DFT results

Hg2STe [P3m1], +2% uniaxial strain along [0001], other dimensions held by PET-OMat-S (machine-learned potential) -> lowest optical phonon frequency at Γ (imaginary shown as negative) 22.68 cm^-1
orthorhombic potassium yttrium zirconium oxide (KYZr2O6) [Amm2, #38] by SevenNet-0 (machine-learned potential) -> lowest optical phonon frequency at Γ (imaginary shown as negative) -66.39 cm^-1
Hg2Zn2S3Se [P3m1] by GGA-PBEsol -> lowest optical phonon frequency at Γ (imaginary shown as negative) 21.63 cm^-1
rhombohedral KScSTe [R3m, #160] by GGA-PBE -> lowest optical phonon frequency at Γ (imaginary shown as negative) 93.30 cm^-1
tetragonal Cr3CoPdNi intermetallic [P4mm, #99] by PET-OMat-S (machine-learned potential) -> lowest optical phonon frequency at Γ (imaginary shown as negative) 108.1 cm^-1
cubic AcH2 (actinium dihydride) [Fm-3m, #225], under uniaxial strain of -2.25% in the [111] direction, other dimensions fixed by GGA-PBEsol -> lowest optical phonon frequency at Γ (imaginary shown as negative) 832.5 cm^-1
anti-Ruddlesden-Popper Sr4Sb2O by SevenNet-l3i5 (machine-learned potential) -> lowest optical phonon frequency at Γ (imaginary shown as negative) -76.31 cm^-1
rhombohedral indium gallium aluminum phosphide (InGa4AlP6) [R3, #146] by GGA-PBEsol -> lowest optical phonon frequency at Γ (imaginary shown as negative) 68.54 cm^-1
orthorhombic Na2Mg2GeSe [Pmm2, #25] by SevenNet-l3i5 (machine-learned potential) (remark: doubtful: it relaxed to a cell whose proportions differ from the given one's by over 8%) -> lowest optical phonon frequency at Γ (imaginary shown as negative) -36.82 cm^-1
TiP-type HfP [P63/mmc] by GGA-PBEsol -> lowest optical phonon frequency at Γ (imaginary shown as negative) 84.90 cm^-1
MgZnO2 [P-3m1], +2.4% uniaxial strain along [11-20] by rigid-ion Morse (force field) -> lowest optical phonon frequency at Γ (imaginary shown as negative) 85.51 cm^-1
I-gold monobromide [I41/amd, #141] by r2SCAN+D3(BJ) -> lowest optical phonon frequency at Γ (imaginary shown as negative) 15.37 cm^-1, orientationally averaged electronic relative permittivity εr,∞ 5.167
cubic MoCo3 intermetallic [Pm-3m, #221] by SevenNet-0 (machine-learned potential) -> lowest optical phonon frequency at Γ (imaginary shown as negative) 138.1 cm^-1
rhombohedral ordered AlTe0.5Se0.5 [R3m, #160] by PET-OMAD-S+D3(BJ) (machine-learned potential) -> lowest optical phonon frequency at Γ (imaginary shown as negative) 25.16 cm^-1
tetragonal NiCu2Li intermetallic [P4/mmm, #123], keeping the NiCu2Zn lattice by PET-OMat-S (machine-learned potential) -> lowest optical phonon frequency at Γ (imaginary shown as negative) 143.9 cm^-1
trigonal nickel zinc germanide (NiZnGe2) [P-3m1, #164] by GGA-PBEsol -> lowest optical phonon frequency at Γ (imaginary shown as negative) 104.2 cm^-1
NbGe2 [I4/mmm] by PET-MAD-S 1.6 (machine-learned potential) -> lowest optical phonon frequency at Γ (imaginary shown as negative) 147.3 cm^-1
Al2NP [P3m1], at 15 GPa by r²SCAN -> lowest optical phonon frequency at Γ (imaginary shown as negative) 62.50 cm^-1
antifluorite magnesium plumbide, +0.75% (001) biaxial strain by PET-OMat-S (machine-learned potential) -> lowest optical phonon frequency at Γ (imaginary shown as negative) 158.4 cm^-1
wurtzite boron phosphide, +1% (0001) biaxial strain by PET-OMat-S (machine-learned potential) -> lowest optical phonon frequency at Γ (imaginary shown as negative) 219.3 cm^-1
orthorhombic BN (boron nitride) [Fmm2, #42] by DFT-LDA -> lowest optical phonon frequency at Γ (imaginary shown as negative) 757.0 cm^-1
hexagonal indium gallium aluminum oxide (In2GaAlO6) [P-6m2, #187], 4 GPa by SevenNet-l3i5 (machine-learned potential) -> lowest optical phonon frequency at Γ (imaginary shown as negative) 86.86 cm^-1
rock-salt cadmium sulphide, +4.5% (001) biaxial strain by WC -> lowest optical phonon frequency at Γ (imaginary shown as negative) -29.69 cm^-1
beta-germanium(IV) nitride, +1% (0001) biaxial strain by GGA-PBE -> lowest optical phonon frequency at Γ (imaginary shown as negative) 105.6 cm^-1, orientationally averaged electronic relative permittivity εr,∞ 5.349, directionally averaged long-wavelength refractive index 2.313 [observed: unstrained Ge3N4 (Fd-3m): refractive index 2.4 (Brillouin scattering combined with laser ultrasonics)]